Calculated properties

1. tetragonal Nd4Si2O7Te2Se (I41/amd, #141): DFT (r2SCAN) volume per atom 17.7 Å3/atom
2. LiMgCuAl (F-43m): DFT-PBEsol volume per atom 14.5 Å3/atom
3. Y7Th2C3N3F6 (P3m1): DFT (r2SCAN) volume per atom 15.2 Å3/atom
4. AgSbSeS (Pnma): r²SCAN+D4 volume per atom 25.1 Å3/atom
5. trigonal HfW7N12 (P-31m, #162): DFT (r2SCAN) volume per atom 11.2 Å3/atom
6. orthorhombic CuReO4 (copper(I) perrhenate) (Cmcm, #63): DFT (r2SCAN) volume per atom 13.7 Å3/atom
7. Al4SnO8 (C2/m): DFT (r2SCAN) volume per atom 10.5 Å3/atom
8. orthorhombic LiCu3I4 (Pnma, #62): HSE06+D3 volume per atom 26.9 Å3/atom
9. FeB-type thorium monosilicide: DFT (r2SCAN) volume per atom 24.4 Å3/atom [measured: volume 24.08 Å³/atom (diffraction)]
10. hexagonal Ca2Ni7Rh3 (P6/mmm, #191): DFT (r2SCAN) volume per atom 14.6 Å3/atom
11. cubic ZrRu3C (Pm-3m, #221): DFT (r2SCAN) volume per atom 13.5 Å3/atom
12. orthorhombic BaY3Pt4 (Pmmn, #59): DFT-PBEsol volume per atom 23.2 Å3/atom
13. cubic Cu3Sb (tricopper antimonide) (I-43d, #220): DFT (r2SCAN) volume per atom 15.5 Å3/atom
14. 2H-WTe2 (P63/mmc): DFT (r2SCAN) volume per atom 27.1 Å3/atom
15. rhombohedral LiBa3SbO6 (R-3c, #167): DFT (r2SCAN) volume per atom 16.1 Å3/atom
16. orthorhombic Th2RhCu2 (Cmcm, #63): DFT-PBEsol volume per atom 20.4 Å3/atom